| Formula | Space group | System | experiment | Theory | Remark | Result |
|---|---|---|---|---|---|---|
| MnNi5 | Cmmm | - | - | GGA-PBEsol | - | ρ 9.049 g/cc; average nearest-neighbor distance 2.452 Å; lattice constant a 3.484 Å; b 10.48 Å; cell length c 3.502 Å; average distance from the Ni site to its 12 nearest neighbors 2.469 Å |
| HfV5Cr2 | I4/mmm | - | - | r²SCAN | - | ρ 8.143 g/cc; average nearest-neighbor distance 2.610 Å; lattice constant a 6.021 Å; cell length c 6.045 Å; average distance from the Hf site to its 8 nearest neighbors 2.610 Å |
| Mn2CoSi | F-43m | - | - | r²SCAN | - | ρ 6.627 g/cc; average nearest-neighbor distance 2.521 Å; lattice constant a 5.822 Å; average distance from the Si site to its 8 nearest neighbors 2.521 Å |
| UNiAs2 | P4/nmm | - | - | GGA-PBEsol | not the ground state | ρ 10.88 g/cc; average nearest-neighbor distance 2.619 Å; lattice constant a 3.903 Å; cell length c 8.944 Å; average distance from the Ni site to its 4 nearest neighbors 2.415 Å |
| Cu5SnPb | P4/mmm | - | - | r²SCAN | - | ρ 9.489 g/cc; average nearest-neighbor distance 2.682 Å; lattice constant a 3.769 Å; cell length c 7.931 Å; average distance from the Pb site to its 8 nearest neighbors 2.786 Å |
| ZrTiC2 | P-3m1 | - | - | r²SCAN | - | ρ 5.826 g/cc; average nearest-neighbor distance 2.258 Å; lattice constant a 3.209 Å; cell length c 15.64 Å; average distance from the Ti site to its 6 nearest neighbors 2.219 Å |
| IrNi | Pm-3m | - | - | r²SCAN | - | ρ 16.90 g/cc; average nearest-neighbor distance 2.520 Å; lattice constant a 2.910 Å; average distance from the Ni site to its 8 nearest neighbors 2.520 Å |
| LaScOTe2 | P4/nmm | - | - | r²SCAN | - | ρ 5.738 g/cc; average nearest-neighbor distance 2.637 Å; lattice constant a 4.183 Å; cell length c 15.05 Å; d_avg (Te site to first-shell neighbours) 2.955 Å |
| GaP5 | C2/c | at 6 GPa | - | rev-vdW-DF2 | - | ρ 3.955 g/cc; average nearest-neighbor distance 2.316 Å; d_avg (P site to first-shell neighbours) 2.935 Å |
| In2Ni3As | R-3m | - | - | r²SCAN | - | ρ 9.067 g/cc; average nearest-neighbor distance 2.495 Å; lattice constant a 5.268 Å; average distance from the In site to its 16 nearest neighbors 2.974 Å |
| YAgPb | P63/mmc | - | - | r²SCAN | - | ρ 9.027 g/cc; average nearest-neighbor distance 2.964 Å; lattice constant a 4.808 Å; cell length c 7.422 Å; average distance from the Ag site to its 3 nearest neighbors 2.776 Å |
| Pd2Ni | I4/mmm | opposite spins on successive (110) layers | - | GGA-PBEsol | - | ρ 11.34 g/cc; average nearest-neighbor distance 2.562 Å |
| Ti5Ir | Cmmm | - | - | r²SCAN | - | ρ 7.478 g/cc; average nearest-neighbor distance 2.697 Å; lattice constant a 4.520 Å; b 9.360 Å; cell length c 4.530 Å; minimum distance from Ir to any other atom 2.684 Å |
| ZrCrSe4 | P2/m | - | - | r2SCAN+rVV10 | - | ρ 5.561 g/cc; average nearest-neighbor distance 2.560 Å; lattice constant a 5.978 Å; b 3.682 Å; cell length c 6.228 Å; β angle of the conventional unit cell 90.14 degrees |
| copper indium diselenide | Ima2 | C2 ordering | CuInSe2 (chalcopyrite, I-42d): density = 5.77 g/cm³ | r²SCAN | - | ρ 5.684 g/cc; average nearest-neighbor distance 2.459 Å; lattice constant a 8.209 Å; b 8.220 Å; cell length c 11.65 Å |
| LaIrInGa4 | P4/mmm | - | - | GGA-PBEsol | - | ρ 8.671 g/cc; average nearest-neighbor distance 2.738 Å; lattice constant a 4.467 Å; cell length c 6.957 Å; average distance from the La site to its 14 nearest neighbors 3.181 Å |
| SrCa3Ag4 | P3m1 | - | - | r²SCAN | - | ρ 4.064 g/cc; average nearest-neighbor distance 2.967 Å; lattice constant a 4.642 Å; cell length c 14.00 Å; average distance from the Ag site to its 3 nearest neighbors 2.681 Å |
| FeMoSe4Cl | P4/nmm | - | - | rVV10 | - | ρ 4.260 g/cc; average nearest-neighbor distance 2.315 Å; lattice constant a 8.438 Å; cell length c 5.509 Å; average distance from the Se site to its 2 nearest neighbors 2.403 Å |
| SnGaSiN3 | Cc | - | - | r²SCAN | - | ρ 5.599 g/cc; average nearest-neighbor distance 1.869 Å; lattice constant a 10.03 Å; b 5.970 Å; cell length c 5.129 Å; β angle of the conventional unit cell 92.38 degrees |
| Sc4SiGeSe2 | P2/m | - | - | r²SCAN | - | ρ 4.368 g/cc; average nearest-neighbor distance 2.724 Å; lattice constant a 6.689 Å; b 3.866 Å; cell length c 6.821 Å; β angle of the conventional unit cell 109.1 degrees |
| Mn2CrSnS6 | R3 | - | - | r²SCAN | - | ρ 4.093 g/cc; average nearest-neighbor distance 2.455 Å; lattice constant a 6.268 Å; cell length c 16.92 Å; average distance from the Sn site to its 6 nearest neighbors 2.592 Å |
| Ba2CdO3 | Pnma | - | - | r²SCAN | - | ρ 6.629 g/cc; average nearest-neighbor distance 2.417 Å; lattice constant a 8.141 Å; b 3.738 Å; cell length c 14.32 Å; d_avg (O site to first-shell neighbours) 2.276 Å |
| TaV2 | Cmmm | - | - | r²SCAN | - | ρ 10.44 g/cc; average nearest-neighbor distance 2.622 Å; lattice constant a 4.400 Å; b 13.12 Å; cell length c 3.115 Å; average distance from the V site to its 8 nearest neighbors 2.677 Å |
| tungsten pentafluoride | C2/m | - | a = 9.644, b = 14.321, c = 5.249 Å (293 K, powder XRD, on the paper's own axes) | rev-vdW-DF2 | - | ρ 5.582 g/cc; average nearest-neighbor distance 1.895 Å; lattice constant a 9.450 Å; b 14.24 Å; cell length c 4.984 Å; β angle of the conventional unit cell 98.32 degrees |
| V7Mo | P4/mmm | - | - | r²SCAN | - | ρ 6.925 g/cc; average nearest-neighbor distance 2.599 Å; lattice constant a 4.251 Å; cell length c 6.004 Å; d_avg (V site to first-shell neighbours) 2.722 Å |
| Zr3NbMg2C2 | P-6m2 | - | - | r²SCAN | - | ρ 4.989 g/cc; average nearest-neighbor distance 2.504 Å; lattice constant a 3.288 Å; cell length c 31.22 Å |
| Bi5GeS5 | C2/m | - | - | r²SCAN | - | ρ 7.158 g/cc; average nearest-neighbor distance 2.802 Å; lattice constant a 13.11 Å; b 5.839 Å; cell length c 8.145 Å; β angle of the conventional unit cell 108.0 degrees |
| Co4Pd5PtNi2 | P1 | P1 ordering, 35% unlike pairs | - | r²SCAN | - | ρ 11.34 g/cc; average nearest-neighbor distance 2.523 Å; lattice constant a 5.343 Å; b 5.348 Å; cell length c 6.873 Å |
| BaScAgTe3 | Cmcm | - | - | GGA-PBEsol | - | ρ 6.356 g/cc; average nearest-neighbor distance 2.889 Å; lattice constant a 4.367 Å; b 14.63 Å; cell length c 11.01 Å; average distance from the Ba site to its 10 nearest neighbors 3.580 Å |
| Cs3NiO2 | P4_2/mnm | - | a = 6.434, c = 8.084 Å (298 K, powder X-ray diffraction) | r²SCAN | - | ρ 4.861 g/cc; average nearest-neighbor distance 2.385 Å; lattice constant a 6.565 Å; cell length c 7.758 Å; d_avg (Cs site to first-shell neighbours) 3.039 Å |
| WTa4C5 | R3m | - | - | r²SCAN | - | ρ 12.09 g/cc; average nearest-neighbor distance 2.077 Å; lattice constant a 3.590 Å; cell length c 35.72 Å; average distance from the Ta site to its 4 nearest neighbors 2.109 Å |
| C2H4N2S2 | P2_1/c | - | - | HSE06+D3 | - | ρ 1.596 g/cc; average nearest-neighbor distance 1.175 Å; lattice constant a 3.982 Å; b 7.825 Å; cell length c 8.421 Å; β angle of the conventional unit cell 107.6 degrees |